DFT results

| compound | symmetry | system | measured | theory | remark | result |
|---|---|---|---|---|---|---|
| A15 trimolybdenum silicide | - | - | density 8.97 g/cm³ (A15, X-ray) | r²SCAN | - | density 9.00 g/cm³; cohesive energy 5.72 eV/atom; states at Fermi level 0.437 per eV per atom |
| Ga2BeO4 | I-4 | - | - | r²SCAN | - | formation energy -2.22 eV/atom |
| C40 tantalum disilicide | P6_422 | - | shear modulus 151 GPa (295 K, resonant ultrasound spectroscopy), Young's modulus 359 GPa (295 K, resonant ultrasound spectroscopy) | r²SCAN | - | shear modulus 157 GPa; Young's modulus 371 GPa |
| ZnGa2GeO6 | R3 | - | - | r²SCAN | - | shear modulus 100 GPa; Young's modulus 263 GPa |
| sodium metaantimonite | Pca2_1 | - | - | HSE06 | - | calculated band gap 4.02 eV |
| Ac3Os | Fddd | - | - | r²SCAN | - | density 8.64 g/cm³; cohesive energy 4.75 eV/atom; states at Fermi level 0.815 per eV per atom |
| xenotime yttrium orthophosphate | - | - | bulk modulus 149 GPa (zircon, 300 K, synchrotron powder XRD) | r²SCAN | - | bulk modulus 150 GPa |
| Sc7LiB8O4 | P-3m1 | spin-orbit: if heavy | - | phonons alone in r²SCAN, at 300 K | - | phonon-limited resistivity at 300 K 47.29 μΩ cm; mean free path of electrons at 300 K in r2SCAN, with any correction for spin-orbit coupling 5.8 nm |
| ordered Tl2SiTe2.5Se0.5 | P-1 | - | - | Boltzmann equation in r²SCAN+rVV10 | - | share of the lattice thermal conductivity that is tunnelling between modes at 300 K by the Boltzmann equation in r2SCAN 48.00 %; ratio of the best direction's lattice thermal conductivity to the worst's at 300 K by the Boltzmann equation in r2SCAN 1.42; lattice thermal conductivity in its worst direction at 300 K by the Boltzmann equation in r2SCAN 0.20 W/(m K); mean width of the phonons, as a share of their frequency, at 300 K by the Boltzmann equation in r2SCAN 6.60 %; mean lattice thermal conductivity at 300 K by the Boltzmann equation in r2SCAN 0.24 W/(m K) |
| Rb2MgH4 | I4/mmm | - | - | HSE06 | - | volume 17.5 Å³/atom |
| spinel In2MnO4 | - | - | - | r²SCAN | - | net magnetic moment 0.00 μB/atom |
| titanium(II) chloride | Cmcm | - | TiCl2 (P-3m1): density 3.13 g/cm³ (298 K) | r²SCAN+U+rVV10 | - | density 3.03 g/cm³; energy above competing phases 114 meV/atom |
| BiSiBO5 | P3_1 | - | - | r²SCAN | - | volume 11.1 Å³/atom |
| Ga2Er15Si14 | Imm2 | - | - | r²SCAN+rVV10 | 4f moments left out | net magnetic moment 0.00 μB/atom |
| AlBe2Rh | Fm-3m | - | - | r²SCAN | - | density 5.65 g/cm³; energy above competing phases 299 meV/atom; cohesive energy 4.58 eV/atom; states at Fermi level 0.32 per eV per atom |
| PN3H6F2 | R32 | - | - | r²SCAN+rVV10 | - | calculated band gap 4.52 eV |
| Be12BC5 | P4/mmm | - | - | r²SCAN | - | bulk modulus 195 GPa |
| Ta2CuZn3 | P63/mmc | (20-21) surface | - | r²SCAN | - | surface energy 2.09 J/m2 |
| Th4La3N7 | R3 | - | - | r²SCAN | - | bulk modulus 158 GPa |
| Sr2Te5Cl2 | P2_1/c | - | - | r²SCAN | - | ratio of the second-greatest to the greatest of the three principal plasma energies 1; share of sunlight that a flat surface absorbs 37 %; transmittance of daylight through a film 10 nm thick 68 %; plasmonic quality −ε1/ε2 at 633 nm 3.08; reflectance at 633 nm 65 %; contrast of the reflectance between polarisations at 633 nm 73 points |
| cadmium germanium diarsenide | Pna2_1 | wavelength: 850, thickness: 800, diameter: 10, bias: 2.8, gap: HSE06, bands: hse06 | - | AMSET (on HSE06's bands) | - | mobility of electrons in the photodiode 6868.3 cm²/(V s); mobility of holes in the photodiode 450.7 cm²/(V s) |
| NbTlS3 | P2_1/c | - | - | HSE06 | - | calculated band gap 0.96 eV |
| Zn2Co2ErC | P4/mmm | - | - | r²SCAN | 4f moments left out | net magnetic moment 0.00 μB/atom |
| CrAlLa3S7 | P6_3 | - | - | HSE06 | - | calculated least direct gap 1.72 eV; calculated band gap with spin-orbit coupling 1.70 eV |
| Y8Pt8O27 | P-4m2 | - | - | r²SCAN | - | density 8.49 g/cm³; energy above competing phases 135 meV/atom; cohesive energy 5.74 eV/atom; states at Fermi level 0.22 per eV per atom |
| KCsSb | R-3m | - | - | r²SCAN+rVV10 | - | calculated band gap 0.45 eV |
| Ga3LiN3H | P3m1 | temperature: 300 | - | r²SCAN | - | lattice thermal conductivity in its best direction at 300 K by the Boltzmann equation in r2SCAN 27.37 W/(m K); mean lattice thermal conductivity with one isotope of each element at 300 K by the Boltzmann equation in r2SCAN 20.52 W/(m K); share of the heat-carrying phonons' scattering that is by four-phonon collisions at 300 K by the Boltzmann equation in r2SCAN 11.7 %; free path beyond which half of the heat is carried at 300 K by the Boltzmann equation in r2SCAN 52.2 nm; lattice thermal conductivity along a at 300 K by the Boltzmann equation in r2SCAN 27.37 W/(m K); lattice thermal conductivity along b at 300 K by the Boltzmann equation in r2SCAN 27.37 W/(m K) |
| Hf4C3 | C2/m | wavelength: 3000, thickness: 10 | - | r²SCAN | - | least plasma energy over polarisations 2.71 eV; ratio of the second-greatest to the greatest of the three principal plasma energies 0.80; reflectance at 3000 nm 83 %; plasmonic quality −ε1/ε2 at 3000 nm 1.39; lightness L* 71; redness a* 1 |
| CoNiAgO4 | Pmn2_1 | - | - | HSEsol | - | volume 11.4 Å³/atom |
| Mg6HfN2 | P-3m1 | - | - | r²SCAN | - | volume 17.4 Å³/atom |
| Mg2Zr7O16 | P-1 | temperature: 300 | - | Boltzmann equation in PET-MAD, on a structure that the potential relaxed and DFT didn't | - | share of the lattice thermal conductivity that is tunnelling between modes at 300 K by the Boltzmann equation in a learned potential 70.78 %; share of the heat-carrying phonons' scattering that is by four-phonon collisions at 300 K by the Boltzmann equation in a learned potential 8.7 %; free path beyond which half of the heat is carried at 300 K by the Boltzmann equation in a learned potential 1.1 nm; lattice thermal conductivity along a at 300 K by the Boltzmann equation in a learned potential 1.52 W/(m K); lattice thermal conductivity along b at 300 K by the Boltzmann equation in a learned potential 1.51 W/(m K); lattice thermal conductivity along c at 300 K by the Boltzmann equation in a learned potential 1.58 W/(m K) |
| nitrogen(III) fluoride | P6_3 | - | - | the Bethe-Salpeter equation for an X-ray absorption spectrum (on r²SCAN's bands) | - | cross-section at the first peak of the F K edge by the Bethe-Salpeter equation 4.80 Mb |